Calculated properties

In experiments on ScN (Fm-3m), the highest zone-centre phonon is 340.7 cm⁻¹ (film, spectroscopic ellipsometry). With DFT (PBEsol), we obtain for rock-salt ScN in Fm-3m, no. 225 (remark: without LO-TO splitting) a highest phonon wavenumber at q = 0 (without LO–TO splitting) of 307 cm^-1.
Calculations on YPd2Si2 in I4/mmm with DFT (PBEsol) yield a density of states within about 0.2 eV of the Fermi energy of 0.498 states/eV per atom, a Hill shear modulus of 58.69 GPa, a Hill-averaged Young's modulus of 155.1 GPa, a stiffness matrix element C11 of 213.4 GPa, a stiffness matrix element C12 of 74.91 GPa and a stiffness matrix element C13 of 128.2 GPa.
With DFT (PBE), we obtain for FeAu2Ni in P4/mmm, no. 123 (remark: not the ground state) a formation energy from the elements of 0.14 eV atom⁻¹.
Calculations on LaLuO3 in R-3c with DFT (r2SCAN) yield a harmonic mean of the directional hole effective masses of 0.973 m_e.
With DFT-LDA, we obtain for NaYAsBr in R3m, no. 160 (ε_biax = +2% in the (0001) plane) a min. optical phonon freq. at Γ (imag. as negative) of 72.47 cm^-1 and an average high-frequency dielectric constant of 6.779.
In the lab, unstrained CuAlO2 (delafossite, R-3m) shows a highest zone-centre phonon of 767 cm⁻¹ (powder, Raman spectroscopy). Calculations on 2H-CuAlO2 in P63/mmc (-1.2% biaxial strain in the (0001) plane) with PET-OMat-S (machine-learned potential) (remark: without LO-TO splitting) yield a highest phonon wavenumber at q = 0 (without LO–TO splitting) of 828 cm^-1.
Calculations on IrCuAl2 in P4/mmm, no. 123 (lattice parameters set to CoCuAl2 values) with DFT (PBEsol) yield a density of states within about 0.2 eV of the Fermi energy of 0.235 states/eV per atom and a mean carrier speed at the Fermi energy of 7.779 10⁵ m/s.
Calculations on K2CoNiF6 in P4/mmm, no. 123 (ε_biax = +0.5% in the (001) plane) with DFT (PBEsol) yield a calculated bandgap of 0.00 eV.
With PET-OMat-S (machine-learned potential), we obtain for In2Te3 in Immm, no. 71 (remark: doubtful: it includes the strain energy of another functional's geometry) a ΔE relative to R-3m of 4.23 meV atom⁻¹.
With PET-MAD-S 1.6 (machine-learned potential), we obtain for Al3Ga2P4As in R3m, no. 160 a formation energy from the elements of -0.63 eV atom⁻¹.
With PET-MAD-S 1.6 (machine-learned potential), we obtain for TiW2VSi4 in Pmm2 (remark: doubtful: it relaxed to a cell whose proportions differ from the given one's by over 8%) a min. optical phonon freq. at Γ (imag. as negative) of 77.65 cm^-1.
Calculations on TaPV2O10 in Pm, no. 6 with hybrid DFT (HSE06) yield a calculated bandgap of 2.74 eV.
With SevenNet-0+D3(BJ) (machine-learned potential), we obtain for ordered AlAs0.2Sb0.8 in Imm2, no. 44 a min. optical phonon freq. at Γ (imag. as negative) of 50.67 cm^-1.
With DFT (PBE), we obtain for NaMgAs in P4/nmm, no. 129 (under uniaxial strain of +0.75% in the [001] direction) a min. optical phonon freq. at Γ (imag. as negative) of 82.95 cm^-1.
Calculations on MgPbN2 in R-3m, no. 166 with PET-OMat-S+D3(BJ) (machine-learned potential) yield a stiffness matrix element C44 of 80.47 GPa, a Poisson's ratio (Hill) of 0.229, a longitudinal wave velocity of the polycrystalline aggregate of 5.490 km/s, a transverse elastic wave velocity in the polycrystal of 3.256 km/s and a Debye temperature derived from elastic moduli of 463.8 K.
Calculations on Hf3Zr4C2N5 in I4mm (+1.6% biaxial strain in the (001) plane) with PET-MAD-S 1.6 (machine-learned potential) yield an E(ε) − E(0) of 9.862 meV atom⁻¹ and an average in-plane stress (tensile positive) of 7.809 GPa.